Computed values

compound	symmetry	method	average volume per atom [Å^3/atom]	experiment
Ca7MnZr8(BO3)16	R-3	r2SCAN meta-GGA	11.2	-
tetragonal Pr2Ti2O5S2	I4/mmm	r2SCAN meta-GGA	15.9	-
orthorhombic ZrGe	Pnma	r2SCAN meta-GGA	18.8	-
BiAl(BO3)2	C2	r2SCAN meta-GGA	13.5	-
trigonal CdSn2Te3	P-3m1	r2SCAN+rVV10	30.3	-
orthorhombic Cs3OCl	Pnma	r2SCAN+rVV10	33.2	volume 34.30 Å³/atom (diffraction)
tetragonal MnNi4Zn3	P4/mmm	r2SCAN meta-GGA	11.7	-
cubic TiIrSn	F-43m	r2SCAN+rVV10	19.4	-
rhombohedral ZnInSbSe	R3m	r2SCAN+rVV10	28.9	-
triclinic Zr7GeO16	P1	r2SCAN meta-GGA	11.6	-
chalcopyrite CuBSe2	-	r2SCAN+rVV10	16.7	-
tetragonal NdGaSb2	I-42d	r2SCAN meta-GGA	26.9	-